| compound | space group | system | method | remark | result | experiment |
|---|---|---|---|---|---|---|
| Ge5SiN8 | I-4 | neutral interstitial nitrogen (N_i), 28-atom host supercell | r2SCAN | - | total magnetic moment per cell 1 μB; largest local spin magnetic moment μ_spin 0.230 μB | - |
| tetragonal BaO2 | I4/mmm | (001) surface, 10.4 Å film | PBE | - | calculated minimum direct energy gap 2.474 eV | - |
| MnP-type PdSi(010) surface | Pnma | film 3.5 angstroms in thickness | MACE-MPA-0 (machine-learned potential) | doubtful | surface energy σ 1.04 J/m^2 | - |
| W2HfMoS4Se4 | Pm | - | r²SCAN+rVV10 | doubtful: it includes the strain energy of another functional's geometry | formation energy per atom -0.93 eV atom⁻¹ | - |
| CdI2-type PdTe2(10-10) surface | - | film 10.6 angstroms in thickness | WC | doubtful: it includes the strain energy of another functional's geometry | surface energy σ 0.61 J/m^2 | - |
| WMoTe4 | Pm | neutral tungsten antisite on the tellurium site (W_Te) (site 6 of 8), 24-atom host supercell | vdW-DF-C09 | - | electronic density of states near the Fermi level (within about 0.4 eV) 0.366 states/eV per atom | - |
| Mg2Zn4S3Te3 | Cm | - | PBEsol | - | formation energy per atom -0.71 eV atom⁻¹ | - |
| EuMnO2(11-20) surface | R-3m | film 3.4 angstroms in thickness | PET-OMat-S (machine-learned potential) | not the ground state | surface energy σ 0.59 J/m^2 | - |
| Bi4S3Se3 | C2/m | - | PBE+D3 | - | calculated minimum direct energy gap 0.266 eV | - |
| TiVO4(100) surface | Pmn2_1 | film 7.3 angstroms in thickness | PBE | - | ionization potential 4.22 eV | - |
| TiVGe2Si2(100) surface | C2 | film 4.2 angstroms in thickness | PBEsol | - | electronic density of states near the Fermi level (within about 0.2 eV) 0.595 states/eV per atom | - |
| orthorhombic GeS | Pnma | sheet, 3 layers | rev-vdW-DF2 | - | calculated band gap Eg 1.31 eV | GeS (Pnma): band gap 1.6 eV (nanostructure, 60 layers, absorption edge) |
| Ti3MoN2 | Imm2 | (010) surface, 6.2 Å film | PBEsol | - | surface energy σ 2.12 J/m^2 | - |
| CoAuPb4(100) surface | I422 | film 13.8 angstroms in thickness | PBEsol | doubtful: it includes the strain energy of another functional's geometry | surface energy σ 0.49 J/m^2 | - |
| NaCoF4 | Cmmm | - | PBEsol | - | V/N 12.8 Å^3/atom | - |
| SiC(10-10) surface | P6_3/mmc | film 4.9 angstroms in thickness | LDA | - | ionization potential 5.93 eV | SiC (phase not stated): ionisation energy 6.46 eV (p-type; sum of electron affinity and band gap) |
| Ta3W3Al2 | R32 | - | AM05 | doubtful | electronic density of states near the Fermi level (within about 0.4 eV) 0.736 states/eV per atom | - |
| SbNbS4 | P-6m2 | tungsten substituting for niobium (W_Nb), 1/4 substitution | vdW-DF-cx | doubtful: it includes the strain energy of another functional's geometry | substitution energy 1.12 eV | - |
| Ta2NbSi6 | C222 | (001) surface, 19.7 Å film | PBEsol | - | electronic density of states near the Fermi level (within about 0.2 eV) 0.557 states/eV per atom | - |
| HgZnSSe | P3m1 | - | PBEsol | - | unit-cell edge length a 4.045 Å; unit cell dimension c 13.48 Å; ρ 6.556 g/cc; mean NN distance 2.446 Å; minimum atomic pair distance r_min 2.314 Å | - |
| Heusler Ni2MnSn(110) surface | Fm-3m | film 6.3 angstroms in thickness | r²SCAN+rVV10 | - | magnetic moment 1.19 μB per atom | - |
| SnSi2 | I41/amd | (101) surface, 12.0 Å film, hydrogen-capped | r2SCAN | - | surface energy referenced to the bulk and molecular H2 0.189 J/m^2 | - |
| cubic BAs | F-43m | (110) surface, 20.4 Å film | r²SCAN+D3(BJ) | doubtful: it includes the strain energy of another functional's geometry | surface energy σ 1.81 J/m^2 | - |
| monoclinic InGaO3 | C2/m | (001) surface, 11.8 Å film | PBEsol | - | conduction band minimum below the vacuum level 5.99 eV | - |
| La3AgGeS7 | P6_3 | - | PBEsol | - | calculated widest gap in the density of states around EF 1.899 eV; calculated highest occupied to lowest unoccupied eigenvalue gap 1.899 eV | band gap 2.5 eV (hexagonal) |
| Sr2HfZrO6(100) surface | I4/m | film 11.5 angstroms in thickness | HSE06 | - | conduction band minimum below the vacuum level 1.63 eV | - |
| MgHg3Zn2O6 | P3m1 | manganese substituting for zinc (Mn_Zn) (site 2 of 2), 1/6 substitution | rVV10 | - | substitution energy -0.56 eV | - |
| hexagonal-diamond Ge | P63/mmc | (0001) surface, 16.7 Å film, hydrogen-capped | PBE | - | WF 4.26 eV | - |
| Ta2V3Mn | R-3m | - | PBEsol | - | electronic density of states near the Fermi level (within about 0.4 eV) 0.607 states/eV per atom | - |
| willemite-II Si3N4 | I-43d | neutral vacant nitrogen site (Va_N), 28-atom host supercell | r2SCAN | - | calculated widest gap in the density of states around EF 1.970 eV; calculated highest occupied to lowest unoccupied eigenvalue gap 0.000 eV | undoped Si3N4 (amorphous): band gap 5.0 eV (stoichiometric) |
| SnSiGe2 | P-4m2 | - | LDA | - | V/N 23.7 Å^3/atom | - |
| Pt8GeSi3 | C2/m | neutral germanium antisite on the silicon site (Ge_Si) (site 2 of 2), 24-atom simulation cell, with respect to the elemental phases | r2SCAN | - | formation energy E_f 1.00 eV | - |